Simulation summary

At the PBEsol0 level, wurtzite indium monoarsenide in P63mc shows a calculated lowest direct bandgap of 0.982 eV. Experiment gives InAs (wurtzite, P63mc) a band gap of 0.48 eV (nanostructure, 10 K, polarized photocurrent spectroscopy).
At the HSE06@PBE level, Zn6S2Se3Te in P3m1 (+1.5% shear deformation between [0001] and [1-100]) shows a calculated lowest direct bandgap of 1.166 eV.
According to HSE06@PBE, YH2F in P4/mmm (at 6 GPa) has a calculated lowest direct bandgap of 3.478 eV.
At the HSE06@PBE level, ordered GaTe0.25Se0.75 in P3m1 (+1% [0001] uniaxial strain, lateral dimensions fixed) shows a calculated lowest direct bandgap of 1.162 eV.
According to PBEsol, normal spinel dimagnesium titanate (at a pressure of 5 GPa) has a calculated lowest direct bandgap of 4.628 eV.
According to mBJ, carbon dioxide in P6222 (at a pressure of 3 GPa) has a calculated lowest direct bandgap of 8.224 eV.
At the HSE06 level, vacancy-ordered double perovskite cesium hexaiodoplatinate(IV) shows a calculated lowest direct bandgap of 1.456 eV. When Cs2PtI6 (Fm-3m) is measured, the optical gap is 1.3 eV (powder, UV-vis-NIR with integrating sphere).
According to LDA (VWN), wurtzite aluminium nitride in P63mc has a calculated lowest direct bandgap of 4.208 eV. As measured, it has a band gap of 6.2 eV (2H, 300 K).
According to PBEsol, Tl2LiInCl6 in P-3m1 (-1% axial strain in the [0001] direction) has a calculated lowest direct bandgap of 3.369 eV.
According to HSE06@PBE, YGa3N4 in Pm has a calculated lowest direct bandgap of 2.538 eV.
At the HSE06@PBE level, ordered Ge0.5Si0.5O2 in C2 (+1.5% equibiaxial strain in (001), other strain components zero) shows a calculated lowest direct bandgap of 6.066 eV.
According to PBE, ordered Zr0.5Ti0.5O2 in Pmmn has a calculated lowest direct bandgap of 2.219 eV. In experiments on Zr0.5Ti0.5O2 (alloy, Pbcn), the band gap is 3.65 eV (diffuse reflectance at room temperature).
At the TPSS level, tetragonal barium titanium oxide in P4mm shows a calculated lowest direct bandgap of 2.066 eV. Measurements on BaTiO3 (P4mm) find a smallest direct gap of 3.05 eV (tetragonal, single crystal, 298 K, from k^2 extrapolation, optical absorption edge).
At the PBE level, SiGe in Pmma (-2.4% biaxial strain in the (100) plane) shows a calculated lowest direct bandgap of 0.174 eV.
At the PBE+D3(BJ) level, PbGePAs in R3m (at a pressure of 2 GPa) (remark: doubtful: the gap is so narrow that the bands may be crossed or inverted) shows a calculated lowest direct bandgap of 0.539 eV.
At the r2SCAN+D3(BJ) level, CdSn2ZnO4 in Imm2 (at a pressure of 1.5 GPa) shows a calculated lowest direct bandgap of 1.120 eV.
At the r2SCAN level, Cd2Zn3O5 in R3m shows a calculated lowest direct bandgap of 0.177 eV. Measurements on Cd0.4Zn0.6O (alloy, wurtzite, P63mc) find an optical gap of 2.95 eV (direct, electrodeposited polycrystalline film, optical transmission).
At the GW (G0W0 from PBE) level, LiCuS in P63/mmc (+3% (0001) biaxial strain) shows a calculated lowest direct bandgap of 1.045 eV.
At the GLLB-SC level, In3P2As in P3m1 shows a calculated lowest direct bandgap of 1.025 eV.
According to LDA, ScGaO3 in P63/mmc has a calculated lowest direct bandgap of 2.670 eV.
According to HSE06@PBE, alpha-Si3N4 in P31c (-1.2% biaxial strain in the (0001) plane) has a calculated lowest direct bandgap of 6.435 eV. Experiment gives unstrained Si3N4 (P31c) an optical gap of 5.6 eV (powder, diffuse reflectance edge).
At the GLLB-SC level, SiZrO4 in I-4m2 shows a calculated lowest direct bandgap of 6.108 eV.
At the LDA level, aluminium arsenide in F-43m (using the AlP cell parameters) shows a calculated lowest direct bandgap of 2.858 eV. In experiments on unstrained AlAs (zincblende, F-43m), the smallest direct gap is 3.02 eV (300 K, earlier measurement quoted from literature).
According to MS2, M'-YTaO4 in P2/c has a calculated lowest direct bandgap of 4.577 eV. Measurements on YTaO4 (C2/c) find a band gap of 5.0 eV (transmittance).